crystal	space group	system	measured	method	remark	net magnetic moment [μB/atom]
BaCo3Ni2	P6/mmm, hexagonal	-	-	r2SCAN meta-GGA	-	1.04
Fe2CoGe	F-43m, cubic	under uniaxial strain of -1% in the [001] direction	unstrained Fe2CoGe (F-43m): saturation moment per atom = 1.25 μB (polycrystal, 5 K, SQUID magnetometry at 5 T)	DFT (PBEsol)	-	1.26
α-ferric oxide	-	-	saturation moment per atom = 0.002 μB (α (hematite), in a saturating field, along perpendicular to [111], weak ferromagnetic moment of canted antiferromagnet)	vdW-DF-cx	-	1.45
Rh4Co5Ni	P-6m2, hexagonal	-	-	r2SCAN meta-GGA	-	1.26
HfMnAu6	C2/m	-	-	DFT (PBEsol)	-	0.53
RuAu7	Fm-3m, cubic	in the unit cell of RuIr7	-	DFT-LDA	-	0.00
Rh4Co2In2BC	I4/mmm, tetragonal	-	-	rMGGAC	-	0.28
Sr2LaRuO6	P-1, triclinic	in the unit cell of Ba2LaRuO6	-	r2SCAN meta-GGA	-	0.30
BaMn2Si2	I4/mmm, tetragonal	-	-	HSE12	doubtful: it relaxed to a cell whose proportions differ from the given one's by over 8%	0.00
Mn4Fe2AlGa	Pmmm, orthorhombic	-	-	DFT (PBEsol)	-	1.37
Ca2FeO3Br	P4/nmm, tetragonal	-	-	r2SCAN meta-GGA	not the ground state	0.67
FeNi2Sb	Fm-3m, cubic	-	-	r2SCAN meta-GGA	not the ground state	0.90
CsVAs2O7	C2, monoclinic	+3% biaxial strain parallel to (010)	-	CAM-B3LYP	-	0.18
Cu2MoBr6	R-3	on the lattice of Cu2MoCl6	-	SOGGA	-	0.22
PtNi7	P-6m2, hexagonal	under uniaxial strain of +1% in the [11-20] direction	-	r2SCAN meta-GGA	-	0.67
Ni7Ge	P-6m2, hexagonal	-	-	r2SCAN meta-GGA	-	0.48
rhombohedral chromium(III) selenide	-	-1% biaxial strain parallel to (0001)	-	DFT (PBEsol)	-	1.20
Fe2CoNi2Ir7	Cmm2, orthorhombic	-	-	r2SCAN meta-GGA	-	0.73
dicobalt germanide	Pnma, orthorhombic	ferromagnetically ordered	-	DFT-LDA	-	0.16
Cs3RbIr2Cl2Br10	Pmm2, orthorhombic	under an applied pressure of 2 GPa	-	DFT-LDA	doubtful: the smearing may have much effect on the result	0.00
Co5Si6	Immm, orthorhombic	-	-	PBEsol+SOC	-	0.19
platinum manganese	Amm2, orthorhombic	-	-	r2SCAN meta-GGA	not the ground state	2.17
C14 PuOs2	-	-	-	TASK	doubtful	1.46
CuFe3PtNi	Pm, monoclinic	-	-	BLYP	-	1.46